Computed values

r2SCAN run on TiWO4 [I41md] finished: volume per atom = 10.9 Å³ per atom
r2SCAN+rVV10 run on LaBi6SbS12 [P21/m] finished: volume per atom = 25.1 Å³ per atom
r2SCAN+rVV10 run on SnInNaTeSe6 [C2] finished: volume per atom = 27.7 Å³ per atom
HSE06 run on Ru2O3 (ruthenium sesquioxide) [R-3c] finished: volume per atom = 10.3 Å³ per atom
r2SCAN+rVV10 run on Ga2LiCsTe2Se2 [C2/m] finished: volume per atom = 30.9 Å³ per atom
PBEsol run on ordered Zr0.75Ti0.25O2 [I-42m] finished: volume per atom = 10.9 Å³ per atom
r2SCAN run on Sc2N [R-3m] finished: volume per atom = 16.0 Å³ per atom
r2SCAN run on Au3Ge2P4 [C2/c] finished: volume per atom = 19.6 Å³ per atom
HSE06+D3 run on ordered InAs0.25P0.75 [P-43m] finished: volume per atom = 25.4 Å³ per atom
r2SCAN run on AgSc15O40Se8 [P1] finished: volume per atom = 13.8 Å³ per atom
r2SCAN run on WGaN3 [Cc] finished: volume per atom = 16.6 Å³ per atom
r2SCAN run on Nb12Sn7O44 [P-1] finished: volume per atom = 12.2 Å³ per atom
r2SCAN run on ScGdO2 [R-3m] finished: volume per atom = 17.4 Å³ per atom
r2SCAN run on Bi4O7 [P-1] finished: volume per atom = 15.6 Å³ per atom [measured: volume 15.47 Å³/atom (diffraction)]
r2SCAN run on TiLaClF6 [P21/m] finished: volume per atom = 16.2 Å³ per atom
r2SCAN run on Ta6Ba3Si4O26 [P-62m] finished: volume per atom = 14.0 Å³ per atom [measured: volume 13.91 Å³/atom (diffraction)]
HSE06 run on ordered Cd0.5Zn0.5O [Pmc21] finished: volume per atom = 14.0 Å³ per atom
r2SCAN run on AlZrY4Si2 [C2/m], nonmagnetic calculation finished: volume per atom = 24.3 Å³ per atom
r2SCAN run on AlGe7 [P-43m] finished: volume per atom = 23.2 Å³ per atom
r2SCAN run on Ti2BP [P63/mmc] finished: volume per atom = 13.5 Å³ per atom
r2SCAN+rVV10 run on CsCl-type thallous chloride finished: volume per atom = 27.4 Å³ per atom [measured: volume 29.68 Å³/atom (diffraction)]
HSEsol run on EuGe16Te31 [P1] finished: volume per atom = 34.0 Å³ per atom
r2SCAN run on Os3CoY2Si4 [P42/mcm] finished: volume per atom = 16.2 Å³ per atom
r2SCAN run on Al2Os2FeTi [P-3m1] finished: volume per atom = 13.6 Å³ per atom